Calculated properties

stannite-type copper zinc tin sulphide was studied in DFT-r2SCAN, where its elastic stiffness c44 equals 43.82 GPa, its ν_VRH equals 0.319, its polycrystalline longitudinal elastic wave velocity vl equals 5.091 km/s, its transverse wave speed cT in a polycrystalline solid equals 2.624 km/s and its Debye temperature derived from elastic moduli equals 323.1 K. When Cu2ZnSnS4 (I-4) is measured, the Debye temperature is 294 K (polycrystal, calorimetric, relaxation calorimetry).
Within PET-OMat-S (machine-learned potential), Co3 Zn1 in #123 is found to have an elastic stiffness c44 of 120.0 GPa, a ν_VRH of 0.306, a polycrystalline longitudinal elastic wave velocity vl of 5.353 km/s, a transverse wave speed cT in a polycrystalline solid of 2.828 km/s and a Debye temperature derived from elastic moduli of 417.2 K.
Within PET-OMat-S (machine-learned potential), Au2 Pd1 Zn2 in #166 is found to have an elastic stiffness c44 of 36.60 GPa, a ν_VRH of 0.393, a polycrystalline longitudinal elastic wave velocity vl of 3.492 km/s, a transverse wave speed cT in a polycrystalline solid of 1.466 km/s and a Debye temperature derived from elastic moduli of 196.0 K.
Ag1 In1 Sn1 in #160 was studied in DFT-PBEsol, where its elastic stiffness c44 equals 3.31 GPa.
Co1 F6 Li2 Mg1 in #146 was studied in DFT-HSE06, where its elastic stiffness c44 equals 39.88 GPa, its largest local magnetic moment (spin contribution) equals 2.733 Bohr magnetons, its ν_VRH equals 0.277, its polycrystalline longitudinal elastic wave velocity vl equals 6.232 km/s, its transverse wave speed cT in a polycrystalline solid equals 3.460 km/s and its Debye temperature derived from elastic moduli equals 527.9 K.
Within PET-MAD-S 1.6 (machine-learned potential), Ba1 P2 Rh1 Ru1 in #119 is found to have an elastic stiffness c44 of 25.71 GPa, a ν_VRH of 0.273, a polycrystalline longitudinal elastic wave velocity vl of 4.683 km/s, a transverse wave speed cT in a polycrystalline solid of 2.619 km/s and a Debye temperature derived from elastic moduli of 319.6 K.
Nb1 Sb1 Ti1 in #129 was studied in PET-OMat-S (machine-learned potential), where its elastic stiffness c44 equals 71.18 GPa, its ν_VRH equals 0.278, its polycrystalline longitudinal elastic wave velocity vl equals 5.380 km/s, its transverse wave speed cT in a polycrystalline solid equals 2.983 km/s and its Debye temperature derived from elastic moduli equals 371.6 K.
Within MACE-MPA-0 (machine-learned potential), YPt3As in I4mm is found to have an elastic stiffness c44 of 27.48 GPa, a ν_VRH of 0.404, a polycrystalline longitudinal elastic wave velocity vl of 3.599 km/s, a transverse wave speed cT in a polycrystalline solid of 1.442 km/s and a Debye temperature derived from elastic moduli of 183.2 K.
Within PET-OMat-S (machine-learned potential), Al4 Co5 Fe1 in #123 is found to have an elastic stiffness c44 of 136.6 GPa, a ν_VRH of 0.258, a polycrystalline longitudinal elastic wave velocity vl of 6.821 km/s, a transverse wave speed cT in a polycrystalline solid of 3.893 km/s and a Debye temperature derived from elastic moduli of 568.8 K.
Ge1 Pt2 Sr1 Zn1 in #119 was studied in PET-OMAD-S (machine-learned potential), where its elastic stiffness c44 equals 30.64 GPa, its ν_VRH equals 0.404, its polycrystalline longitudinal elastic wave velocity vl equals 3.581 km/s, its transverse wave speed cT in a polycrystalline solid equals 1.440 km/s and its Debye temperature derived from elastic moduli equals 180.2 K.
Within PET-OMat-S (machine-learned potential), HfZnGa2 in P4/mmm is found to have an elastic stiffness c44 of 50.98 GPa, a ν_VRH of 0.269, a polycrystalline longitudinal elastic wave velocity vl of 4.233 km/s, a transverse wave speed cT in a polycrystalline solid of 2.381 km/s and a Debye temperature derived from elastic moduli of 308.4 K.
Within PET-OMAD-S (machine-learned potential), C1 Nb2 Si1 in #194 is found to have an elastic stiffness c44 of 172.8 GPa, a ν_VRH of 0.276, a polycrystalline longitudinal elastic wave velocity vl of 7.023 km/s, a transverse wave speed cT in a polycrystalline solid of 3.909 km/s and a Debye temperature derived from elastic moduli of 541.5 K.
Within MACE-MPA-0 (machine-learned potential), Co1 Cu1 S2 in #166 is found to have an elastic stiffness c44 of 22.50 GPa and a ν_VRH of 0.316.
Within PET-MAD-S 1.6 (machine-learned potential), Al3BN2P2 in P3m1 is found to have an elastic stiffness c44 of 67.93 GPa, a ν_VRH of 0.256, a theoretical Vickers hardness (Hv, empirical model) of 12.43 GPa, a polycrystalline longitudinal elastic wave velocity vl of 9.324 km/s, a transverse wave speed cT in a polycrystalline solid of 5.339 km/s and a Debye temperature derived from elastic moduli of 749.9 K.
Bi2 Ca2 Cs1 K1 in #99 was studied in DFT-HSE06, where its elastic stiffness c44 equals 4.51 GPa, its ν_VRH equals 0.293, its polycrystalline longitudinal elastic wave velocity vl equals 2.550 km/s, its transverse wave speed cT in a polycrystalline solid equals 1.380 km/s and its Debye temperature derived from elastic moduli equals 130.2 K.
Zr6PdIn in I4/mmm was studied in PET-OMat-S (machine-learned potential), where its elastic stiffness c44 equals 59.93 GPa, its ν_VRH equals 0.347, its polycrystalline longitudinal elastic wave velocity vl equals 4.352 km/s, its transverse wave speed cT in a polycrystalline solid equals 2.104 km/s and its Debye temperature derived from elastic moduli equals 251.9 K.
Cl2 F12 K1 Rb1 in #148 was studied in PET-MAD-S 1.6 (machine-learned potential), where its elastic stiffness c44 equals 6.84 GPa, its maximum zone-centre phonon frequency ω_max of the modelled cell equals 608.8 cm^-1, its E_mix (ref. KClF6 and RbClF6, both R-3) equals 1.124 meV/atom, its ν_VRH equals 0.277, its polycrystalline longitudinal elastic wave velocity vl equals 3.345 km/s and its transverse wave speed cT in a polycrystalline solid equals 1.859 km/s.
Pd1 Pt4 V5 in #123 was studied in MACE-MPA-0 (machine-learned potential), where its elastic stiffness c44 equals 131.4 GPa and its ν_VRH equals 0.286.
Ga1 Ru4 Y5 in #123 was studied in DFT-PBEsol, where its elastic stiffness c44 equals 42.25 GPa, its ν_VRH equals 0.308, its polycrystalline longitudinal elastic wave velocity vl equals 4.710 km/s, its transverse wave speed cT in a polycrystalline solid equals 2.481 km/s and its Debye temperature derived from elastic moduli equals 306.6 K.
Within PET-OMAD-S (machine-learned potential), CaVGe3 in P63/mmc is found to have an elastic stiffness c44 of 38.63 GPa, a ν_VRH of 0.304, a polycrystalline longitudinal elastic wave velocity vl of 5.155 km/s, a transverse wave speed cT in a polycrystalline solid of 2.736 km/s and a Debye temperature derived from elastic moduli of 346.4 K.
Au4 W1 in #87 was studied in EAM (force field), where its elastic stiffness c44 equals 42.84 GPa, its maximum zone-centre phonon frequency ω_max of the modelled cell equals 119.3 cm^-1, its ν_VRH equals 0.416, its polycrystalline longitudinal elastic wave velocity vl equals 3.265 km/s, its transverse wave speed cT in a polycrystalline solid equals 1.236 km/s and its Debye temperature derived from elastic moduli equals 161.2 K.
Within PET-OMAD-S (machine-learned potential), Ca4 Ge1 Se1 Te4 in #79 is found to have an elastic stiffness c44 of 15.44 GPa, a maximum zone-centre phonon frequency ω_max of the modelled cell of 186.3 cm^-1, an E_mix (ref. Ca4GeSe5 and Ca4GeTe5, both I4) of 11.22 meV/atom, a ν_VRH of 0.244, a polycrystalline longitudinal elastic wave velocity vl of 3.955 km/s and a transverse wave speed cT in a polycrystalline solid of 2.302 km/s.
Within PET-MAD-S 1.6 (machine-learned potential), YNbO4 in I41/amd is found to have an elastic stiffness c44 of 34.39 GPa, a maximum zone-centre phonon frequency ω_max of the modelled cell of 890.7 cm^-1, a ν_VRH of 0.345, a polycrystalline longitudinal elastic wave velocity vl of 6.411 km/s, a transverse wave speed cT in a polycrystalline solid of 3.118 km/s and a Debye temperature derived from elastic moduli of 427.2 K.
Au2 Ca2 La1 in #127 was studied in DFT-PBEsol, where its elastic stiffness c44 equals 24.81 GPa, its ν_VRH equals 0.324, its polycrystalline longitudinal elastic wave velocity vl equals 3.207 km/s, its transverse wave speed cT in a polycrystalline solid equals 1.637 km/s and its Debye temperature derived from elastic moduli equals 182.3 K.
Ba6Sr8Ni in R-3 was studied in MACE-MPA-0 (machine-learned potential), where its elastic stiffness c44 equals 6.28 GPa, its ν_VRH equals 0.264, its polycrystalline longitudinal elastic wave velocity vl equals 2.604 km/s, its transverse wave speed cT in a polycrystalline solid equals 1.474 km/s and its Debye temperature derived from elastic moduli equals 128.8 K.
Ag1 Mg2 Y1 in #44 was studied in SevenNet-0 (machine-learned potential), where its elastic stiffness c44 equals 19.80 GPa, its ν_VRH equals 0.382, its polycrystalline longitudinal elastic wave velocity vl equals 3.790 km/s, its transverse wave speed cT in a polycrystalline solid equals 1.654 km/s and its Debye temperature derived from elastic moduli equals 196.2 K.
Within PET-MAD-S 1.6 (machine-learned potential), Ga2 Pd1 Sr1 in #166 is found to have an elastic stiffness c44 of 23.79 GPa, a ν_VRH of 0.340, a polycrystalline longitudinal elastic wave velocity vl of 3.820 km/s, a transverse wave speed cT in a polycrystalline solid of 1.883 km/s and a Debye temperature derived from elastic moduli of 223.0 K.
Ge2 Hf3 Ru3 Si1 in #189 was studied in MACE-MPA-0 (machine-learned potential), where its elastic stiffness c44 equals 113.8 GPa, its ν_VRH equals 0.316, its polycrystalline longitudinal elastic wave velocity vl equals 5.384 km/s, its transverse wave speed cT in a polycrystalline solid equals 2.793 km/s and its Debye temperature derived from elastic moduli equals 368.7 K.
Within PET-OMAD-S (machine-learned potential), Ge6 Mg1 Rh4 in #121 is found to have an elastic stiffness c44 of 50.28 GPa, a ν_VRH of 0.325, a polycrystalline longitudinal elastic wave velocity vl of 5.236 km/s, a transverse wave speed cT in a polycrystalline solid of 2.668 km/s and a Debye temperature derived from elastic moduli of 347.3 K.
Within PET-MAD-S 1.6+D3(BJ) (machine-learned potential), Ag1 Al2 Cu1 S4 in #121 is found to have an elastic stiffness c44 of 31.96 GPa, a ν_VRH of 0.353, a polycrystalline longitudinal elastic wave velocity vl of 5.468 km/s, a transverse wave speed cT in a polycrystalline solid of 2.609 km/s and a Debye temperature derived from elastic moduli of 325.1 K.
Within PET-OMat-S (machine-learned potential), Co1 Ni4 Pd4 in #139 is found to have an elastic stiffness c44 of 100.4 GPa, a maximum zone-centre phonon frequency ω_max of the modelled cell of 241.2 cm^-1, a ν_VRH of 0.328, a polycrystalline longitudinal elastic wave velocity vl of 5.058 km/s, a transverse wave speed cT in a polycrystalline solid of 2.558 km/s and a Debye temperature derived from elastic moduli of 363.4 K.
Within PET-OMat-S (machine-learned potential), YTaN2 in R-3m is found to have an elastic stiffness c44 of 167.2 GPa, a ν_VRH of 0.249, a polycrystalline longitudinal elastic wave velocity vl of 6.398 km/s, a transverse wave speed cT in a polycrystalline solid of 3.700 km/s and a Debye temperature derived from elastic moduli of 530.0 K.